DFT results

| compound | symmetry | system | expt. | method | atomic volume [Å³/atom] |
|---|---|---|---|---|---|
| SrAlGe | P-6m2 | - | - | GGA-PBEsol | 24.7 |
| Rb2SiF6 | Fm-3m | - | - | GGA-PBEsol | 16.5 |
| CaSi2 | I41/amd | - | CaSi2 (P-3m1): volume = 22.25 Å³/atom (diffraction) | PET-OMAD-S (machine-learned potential) | 20.0 |
| rock-salt TiN | Fm-3m | at 3 GPa | TiN (Fm-3m) at ambient pressure: volume = 9.51 Å³/atom (diffraction) | MEAM (force field) | 9.5 |
| Ti2CuAl | P4/mmm | - | - | PET-OMat-S (machine-learned potential) | 15.3 |
| cubic BaF2 | Fm-3m | - | volume = 19.86 Å³/atom (diffraction) | r²SCAN | 19.9 |
| CdZnTe2 | R3m | - | - | GGA-PBEsol | 31.1 |
| HgGa2 | Fm-3m | - | - | GGA-PBE | 23.4 |